Calculated properties

compound & symmetry & case & functional & remark & volume [Å³/atom] & experimental value \\
\hline
BaMg2P2 & P-3m1 & - & DFT (PBE) & - & 25.4 & - \\
CaCuMgS$_{3}$ & No. 190 & - & DFT (PBE) & - & 21.3 & - \\
CGe$_{3}$Hf$_{2}$Si$_{2}$ & No. 38 & - & DFT (PBE) & - & 20.3 & - \\
Co$_{2}$NiPt & No. 156 & uniaxial [1$\bar{1}$00] strain of -1.6% & EAM (force field) & - & 11.8 & - \\
cubic perovskite O$_{3}$SrZr & - & - & SevenNet-l3i5+D3(BJ) (machine-learned potential) & - & 14.6 & O3SrZr (Pnma): volume 13.79 Å³/atom (diffraction) \\
ordered Sc$_{0.75}$Al$_{0.25}$N & No. 215 & uniaxial [110] strain of -0.75% & DFT (PBEsol) & - & 13.2 & - \\
GeSb2Se2Te2 & I-4m2 & - & DFT (r2SCAN) & - & 28.5 & - \\
GeS$_{4}$Sb$_{2}$ & No. 166 & biaxial ε$_{∥}$ = +1%, (0001) plane & DFT-LDA & doubtful: it relaxed to a cell whose proportions differ from the given one's by over 8% & 21.0 & - \\
PdCuAuAl & F-43m & at 5 GPa & DFT-LDA & - & 13.7 & - \\
Cl$_{8}$Hf$_{3}$Na$_{2}$ & No. 160 & biaxial ε$_{∥}$ = +3%, (11$\bar{2}$0) plane & DFT (r2SCAN) & - & 23.9 & - \\
AuBiNb$_{2}$O$_{6}$ & No. 25 & biaxial ε$_{∥}$ = -4.5%, (100) plane & PET-MAD-S 1.6 (machine-learned potential) & - & 12.7 & - \\
BaPbZr2O6 & Amm2 & - & DFT (PBEsol) & - & 14.6 & - \\
WSnS2Te2 & Imm2 & +1% biaxial strain in the (100) plane & PET-OMat-S (machine-learned potential) & - & 30.4 & - \\
ordered Ta$_{0.25}$Nb$_{0.75}$P & No. 5 & - & PET-OMAD-S (machine-learned potential) & - & 15.5 & - \\
C$_{4}$Hf$_{2}$NbV & No. 47 & - & MACE-MPA-0 (machine-learned potential) & - & 11.5 & - \\
CSi & No. 187 & - & GFN1-xTB (tight binding) & - & 9.8 & CSi (R3m): volume 10.33 Å³/atom (diffraction) \\